Simulation summary

Q: What does EAM (force field) give for AgCu2Pt [P-6m2]?
A: The average volume per atom is 14 Å3/atom.

Task: estimate the PET-OMat-S (machine-learned potential) result for SbBP2 [P3m1].
Answer: average volume per atom 20 Å3/atom

Q: What does DFT-r2SCAN give for In2 Li1 Sb1 Te2 [I-4m2]?
A: The calculated band-gap energy is 0.8 eV.

Task: estimate the PBEsol+U result for BiNbO₄ (bismuth orthoniobate) [Pbcn].
Answer: calculated smallest valence-to-conduction band gap at the same k-point 2.556 eV
Experiment gives BiNbO4 (P-1) an optical gap of 3.36 eV (at an unstated temperature, by diffuse reflectance, on a polycrystal).

Q: What does DFT-PBEsol give for Gd3ScO [Pm-3m] (at 3 GPa) (remark: not the ground state; without LO-TO splitting)?
A: The highest optical phonon frequency at Γ is 355 cm^-1.

Q: What does DFT-HSE06 give for Ag1 Ga1 Se4 Zn2 [I-42m] (under uniaxial strain of +2.4% in the [110] direction, other dimensions fixed)?
A: The average distance from each atom to its closest neighbor is 2.476 Å, the distance from zinc to the closest atom in its first coordination shell is 2.495 Å and the maximum first-shell Zn–neighbour separation r_max is 2.513 Å.

Q: What does PET-OMAD-S (machine-learned potential) give for Rb4 Sb2 Zn1 [R-3m]?
A: The elastic constant C44 is 4.59 GPa, the Poisson's ratio (Hill) is 0.264, the aggregate compressional wave velocity VP is 2.518 km s⁻¹, the isotropic aggregate VS is 1.426 km s⁻¹ and the θD^el is 132.0 K.

Task: estimate the HSEsol result for F2 K1 Li1 [C2/m].
Answer: calculated band-gap energy 8.1 eV

Q: What does DFT-r2SCAN give for Cs2 Fe1 Ge1 Te4 [I-42m]?
A: The total magnetic moment per atom is 0.5 μ_B/atom.

Q: What does DFT (LDA) give for Li1 Si2 Y2 [P4/mbm]?
A: The average DOS within approximately ±0.2 eV of the Fermi level is 0.548 states/eV per atom.

Task: estimate the DFT-HSE06 result for C54 NbSi2 [Fddd].
Answer: calculated band-gap energy 0.0 eV
When NbSi2 (phase not stated) is measured, the band gap is 0 eV (metallic, no gap).

Task: estimate the HISS result for Pb6SSe5 [C2/m].
Answer: incompressibility 55 GPa

Task: estimate the HSE06+D3(BJ) result for As3PO4F4 [P1] (remark: doubtful).
Answer: hole effective mass (harmonic mean over directions) 2.752 mₑ

Task: estimate the DFT-PBEsol result for Mn1 Pb1 Y1 [P6₃/mmc] (remark: without LO-TO splitting).
Answer: highest optical phonon frequency at Γ 193 cm^-1

Task: estimate the DFT-r2SCAN result for Ni1 Ta7 [P4/mmm] (lattice parameters set to TiTa₇ values).
Answer: calculated band-gap energy 0.0 eV

Task: estimate the B3PW91 result for Cr1 Ga1 Nb1 O8 V1 [Cm].
Answer: total magnetic moment per atom 0.2 μ_B/atom